DFT results

Nb3W (P4/mmm)
functional: DFT (r2SCAN)
density of states within about 0.2 eV of the Fermi level: 1.046 states/eV per atom
mean Fermi velocity: 5.684 10⁵ m/s
shear modulus (Hill average): 33.65 GPa
Young's modulus (Hill average): 95.66 GPa
elastic constant C11: 295.8 GPa
elastic constant C12: 165.6 GPa

rutile-type PdF2 (P4_2/mnm)
functional: DFT (PBEsol)
density of states within about 0.2 eV of the Fermi level: 0.765 states/eV per atom

MoW2 (I4/mmm)
functional: DFT (PBE)
density of states within about 0.2 eV of the Fermi level: 0.516 states/eV per atom
mean Fermi velocity: 7.245 10⁵ m/s

TaZrC2 (R-3m)
functional: LAK
density of states within about 0.2 eV of the Fermi level: 0.255 states/eV per atom
mean Fermi velocity: 8.176 10⁵ m/s

L10 AgPd
functional: DFT (PBE)
density of states within about 0.2 eV of the Fermi level: 0.422 states/eV per atom
mean Fermi velocity: 7.306 10⁵ m/s

Ta (Im-3m), +1.5% biaxial strain in the (001) plane
functional: DFT (r2SCAN)
density of states within about 0.2 eV of the Fermi level: 1.275 states/eV per atom
mean Fermi velocity: 6.048 10⁵ m/s
Drude plasma energy (mean over directions): 8.713 eV
Drude plasma energy (in the basal plane): 8.572 eV
Drude plasma energy (along c): 8.988 eV
resistivity times mean free path, ρλ (mean over directions): 4.397 10⁻¹⁶ Ω m²
measured: unstrained Ta (Im-3m): plasma energy 7.2 eV (295 K, Drude fit), plasma energy 6.2 eV

Nb2TaTiN4 (P4mm), on the lattice of HfTaNb2N4
functional: DFT (r2SCAN)
density of states within about 0.2 eV of the Fermi level: 0.458 states/eV per atom

Mo2TiTa (Fm-3m)
functional: PBE+SOC
density of states within about 0.2 eV of the Fermi level: 1.139 states/eV per atom
mean Fermi velocity: 4.918 10⁵ m/s

SnCu2Ag (P-6m2)
functional: DFT (r2SCAN)
density of states within about 0.2 eV of the Fermi level: 0.398 states/eV per atom
mean Fermi velocity: 9.805 10⁵ m/s

ZrCo2Si2 (I4/mmm)
functional: DFT (PBEsol)
density of states within about 0.2 eV of the Fermi level: 0.519 states/eV per atom
shear modulus (Hill average): 117.8 GPa
Young's modulus (Hill average): 295.4 GPa
elastic constant C11: 329.5 GPa
elastic constant C12: 132.5 GPa
elastic constant C13: 132.6 GPa

PtGe (P6_3mc)
functional: SCAN
remark: doubtful
density of states within about 0.2 eV of the Fermi level: 0.306 states/eV per atom
mean Fermi velocity: 6.341 10⁵ m/s

L12 CuPt3
functional: DFT (PBEsol)
remark: doubtful
density of states within about 0.2 eV of the Fermi level: 0.801 states/eV per atom

Pt, -2.4% uniaxial strain along [110], other dimensions held
functional: DFT (r2SCAN)
density of states within about 0.2 eV of the Fermi level: 1.663 states/eV per atom
mean Fermi velocity: 4.511 10⁵ m/s
Drude plasma energy (mean over directions): 9.134 eV
resistivity times mean free path, ρλ (mean over directions): 3.576 10⁻¹⁶ Ω m²
energy relative to the unstrained cell: 10.44 meV/atom
uniaxial stress, positive in tension: -9.802 GPa
measured: unstrained Pt (fcc, Fm-3m): plasma energy 5.15 eV (optical)

rocksalt NbC, at 7.5 GPa
functional: DFT (PBE)
density of states within about 0.2 eV of the Fermi level: 0.362 states/eV per atom
mean Fermi velocity: 8.188 10⁵ m/s
shear modulus (Hill average): 216.4 GPa
Young's modulus (Hill average): 533.8 GPa
elastic constant C11: 734.4 GPa
elastic constant C12: 132.5 GPa
measured: NbC (Fm-3m) at ambient pressure: shear modulus 167 GPa (average shear modulus), Young's modulus 580 GPa; NbC (rock salt, Fm-3m) at ambient pressure: C11 620 GPa (single crystal), C12 200 GPa (single crystal)

SnRu2Lu (Fm-3m)
functional: DFT-LDA
density of states within about 0.2 eV of the Fermi level: 1.136 states/eV per atom
mean Fermi velocity: 2.734 10⁵ m/s

CsCl-type ReTi
functional: DFT (r2SCAN)
density of states within about 0.2 eV of the Fermi level: 0.774 states/eV per atom
mean Fermi velocity: 6.050 10⁵ m/s

Ni3C (P6322)
functional: DFT (r2SCAN)
density of states within about 0.2 eV of the Fermi level: 0.612 states/eV per atom

vacancy-ordered double perovskite Cs2WCl6 (Fm-3m)
functional: DFT (PBE)
density of states within about 0.2 eV of the Fermi level: 1.483 states/eV per atom

Pd3Pb (Pm-3m)
functional: DFT-LDA
remark: doubtful: the average over energy may be far from the value at the Fermi level itself, and can even change the other way
density of states within about 0.2 eV of the Fermi level: 0.310 states/eV per atom

Ba2N (R-3m), at 2 GPa
functional: DFT (r2SCAN)
density of states within about 0.2 eV of the Fermi level: 0.576 states/eV per atom
mean Fermi velocity: 2.963 10⁵ m/s
Drude plasma energy (mean over directions): 2.205 eV
Drude plasma energy (in the basal plane): 2.612 eV
Drude plasma energy (along c): 0.969 eV
resistivity times mean free path, ρλ (mean over directions): 32.58 10⁻¹⁶ Ω m²

B19 MoIr (Pmma)
functional: DFT (PBE)
density of states within about 0.2 eV of the Fermi level: 0.699 states/eV per atom
mean Fermi velocity: 5.557 10⁵ m/s

CuSn (P6_3/mmc), on the lattice of AlCu
functional: PBE+SOC
density of states within about 0.2 eV of the Fermi level: 0.430 states/eV per atom
mean Fermi velocity: 8.871 10⁵ m/s

B2 YZn (Pm-3m)
functional: DFT (r2SCAN)
density of states within about 0.2 eV of the Fermi level: 0.917 states/eV per atom
mean Fermi velocity: 3.790 10⁵ m/s
Drude plasma energy (mean over directions): 4.519 eV
resistivity times mean free path, ρλ (mean over directions): 11.19 10⁻¹⁶ Ω m²

Ru3Nb2Ti (P4/mmm)
functional: DFT (PBEsol)
density of states within about 0.2 eV of the Fermi level: 0.947 states/eV per atom
shear modulus (Hill average): 76.99 GPa
Young's modulus (Hill average): 209.4 GPa
elastic constant C11: 360.2 GPa
elastic constant C12: 172.9 GPa
elastic constant C13: 212.1 GPa